At the PBEsol level, TiTaNbMo₆ (P312, trigonal) ((0001)-plane biaxial strain: -0.75%) shows a volume of 15.7 Å³/atom.
According to optPBE-vdW, UFe2Ge2 (I4/mmm) (+1% uniaxial strain along [001]) has a density of states within about 0.2 eV of the Fermi level of 1.087 states/eV per atom, a spin polarisation near the Fermi level of 40.67 % and a largest spin moment on one atom of 1.610 μB.
According to rVV10, CH₃Cl (P2₁/c, monoclinic) has a volume of 12.1 Å³/atom.
According to PBEsol, KRbNaHoF6 (P4/nmm) has a calculated band gap of 0.76 eV.
According to EAM (force field), Co₂PdNi₉ (P4/mmm, tetragonal) (remark: without LO-TO splitting) has a top optical phonon of 309 cm-1.
According to r2SCAN, cubic PbTiO3 (Pm-3m) has a lattice constant a of 3.940 Å, a density of 8.230 g/cm³ and a mean distance to the nearest neighbour of 2.133 Å. In experiments on PbTiO3 (Pm-3m), a = 3.961 Å (cubic perovskite). In experiments on PbTiO3 (tetragonal perovskite, P4mm), the density is 7.97 g/cm³.
At the r2SCAN level, VS₂H (R3m, rhombohedral) (ε_[1-100] = +1%, uniaxial) shows a hole mass (harmonic mean over directions) of 1.540 m_e.
At the HSE06 level, EuCuAs (I4₁md, tetragonal) shows a density of states within about 0.2 eV of the Fermi level of 0.092 states/eV per atom, a spin polarisation near the Fermi level of 99.28 % and a largest spin moment on one atom of 6.689 μB. Experiment gives EuCuAs (hexagonal BeZrSi-type, P63/mmc) an ordered moment of 6.95 μB (for Eu, 1.5 K, powder neutron diffraction).
According to r2SCAN, PbSnO₃ (Pnma, orthorhombic) (at p = 6 GPa) has a volume of 13.1 Å³/atom. In the lab, PbSnO3 (Fd-3m) at ambient pressure shows a volume of 15.39 Å³/atom (diffraction).
According to PBEsol, Ba₆SnO₈ (Fm-3m, cubic) has an energy of formation of -2.50 eV/atom.
According to SevenNet-l3i5 (machine-learned potential), LiCu₈ (I4/mmm, tetragonal) has a volume of 11.9 Å³/atom.
At the PBEsol level, Ba₅SrTi₄O₁₄ (Amm2, orthorhombic) shows a mean electron mass of 0.61 m_e.
At the HISS level, V₄ZnAlC₂ (P-6m2, hexagonal) (ε_[1-100] = +1%, uniaxial) shows a volume of 11.5 Å³/atom.
According to HSE06, AgGaS₂ (P3m1, trigonal) has a volume of 19.0 Å³/atom. In experiments on AgGaS2 (I-42d), the volume is 21.30 Å³/atom (diffraction).
According to SCAN, GaInPAs (Pmm2, orthorhombic) has a calculated band gap of 0.63 eV.
According to HSE06, GaIn₃AlN₅ (R3m, rhombohedral) (-2.25% [11-20] uniaxial strain, lateral dimensions fixed) has a calculated smallest direct gap of 1.123 eV, an energy relative to the unstrained cell of 6.062 meV/atom and a uniaxial stress, positive in tension of -6.449 GPa.